Calculated properties

GGA-PBEsol predicts that AlB2-type VB2 (P6/mmm) (-1.6% biaxial strain in the (0001) plane) has a volume of 7.5 Å³/atom. When unstrained VB2 (P6/mmm) is measured, the volume is 7.82 Å³/atom (diffraction).
r2SCAN+D3(BJ) predicts that hexagonal antimony(V) chloride (#194) has a volume of 30.7 Å³/atom. As measured, SbCl5 (P63/mmc) has a volume of 32.43 Å³/atom (diffraction).
MACE-MPA-0 (machine-learned potential) predicts that trigonal Cd2ZnSe3 (#156) has a volume of 28.0 Å³/atom.
SevenNet-0 (machine-learned potential) predicts that TiWMn (I4mm) (+1% biaxial strain in the (110) plane) (remark: doubtful: it relaxed to a cell whose proportions differ from the given one's by over 8%) has a volume of 14.3 Å³/atom.
HSE predicts that trigonal MgCeNi2P2 (#164) has a volume of 15.2 Å³/atom.
GGA-PBEsol predicts that monoclinic Li2YScS4 (#10) has a volume of 18.5 Å³/atom.
MACE-MPA-0 (machine-learned potential) gives trigonal PdAg6Au2In3 (#156) a volume of 18.9 Å³/atom.
r²SCAN gives tetragonal TiPt (#129) a volume of 16.2 Å³/atom. When TiPt (Pm-3m) is measured, the volume is 16.26 Å³/atom (diffraction).
r²SCAN predicts that Ba2CoPtN (P4/mmm) has a volume of 23.0 Å³/atom.
HSE predicts that La6Bi3PS2 (C2/m) has a volume of 30.9 Å³/atom.
r2SCAN+rVV10 predicts that monoclinic C5FeS5 (#15) has a volume of 22.5 Å³/atom.
r²SCAN gives orthorhombic Pb3SnSeTe2S (#25) (-0.8% equibiaxial strain in (001)) (remark: doubtful: the cell may not be fully relaxed) a volume of 30.6 Å³/atom.
PET-OMat-S (machine-learned potential) gives trigonal Mn2Ga2Si (#164) (-1% equibiaxial strain in (0001)) a volume of 14.2 Å³/atom.
PET-MAD-S 1.6 (machine-learned potential) gives rhombohedral W4Mo3 (#166) (-1.2% equibiaxial strain in (0001)) a volume of 15.7 Å³/atom.
GGA-PBEsol predicts that monoclinic Sn5Ge4Si (#8) has a volume of 28.2 Å³/atom.
HSE gives monoclinic La4BiAs2Te (#10) a volume of 32.1 Å³/atom.
GGA-PBEsol predicts that trigonal BeCd5S2Te4 (#156) has a volume of 28.9 Å³/atom.
r²SCAN gives monoclinic VAg4 (#12) a volume of 17.0 Å³/atom.
MACE-MPA-0+D3(BJ) (machine-learned potential) gives La3Y2LuO9 (P3m1) a volume of 14.7 Å³/atom.
HSE predicts that hexagonal Zr6MnSn2 (#189) (under an applied pressure of 8 GPa) has a volume of 20.1 Å³/atom.
SevenNet-0 (machine-learned potential) predicts that SrNi2Si2 (I4/mmm) has a volume of 16.7 Å³/atom.
GGA-PBEsol predicts that rhombohedral Nb3Sb2 (#166) (under an applied pressure of 1 GPa) has a volume of 20.6 Å³/atom.
EAM (force field) gives tetragonal AgCu (#123) a volume of 14.6 Å³/atom.
GGA-PBEsol predicts that orthorhombic BeZn2SSe2 (#44) has a volume of 19.4 Å³/atom.